Simulation summary

| Formula | Space group | Case | Functional | Volume [Å³/atom] | expt. |
|---|---|---|---|---|---|
| TiCrN2 | P3m1 | uniaxially strained by -1.5% along [0001] | GGA-PBE | 11.4 | - |
| CuInSe2 | P-4m2 | - | vdW-DF2 | 28.6 | CuInSe2 (I-42d): volume 24.30 Å³/atom (293 K, diffraction) |
| Sc2BN3 | Immm | - | PET-OMat-S (machine-learned potential) | 9.8 | - |
| Sr2TiSnO6 | I4/m | (001) in-plane biaxial strain of -1.2% | optB88-vdW | 12.8 | - |
| TaWMo2Si8 | Pmmm | - | r²SCAN | 13.7 | - |
| MnFe2CoPd2 | P2/m | - | GGA-PBE | 13.5 | - |
| HfZrGe2O8 | I-4 | (001) in-plane biaxial strain of +0.75% | SevenNet-0 (machine-learned potential) | 10.8 | - |
| HgZnTe2 | P6_3mc | - | Stillinger-Weber (force field) | 30.9 | - |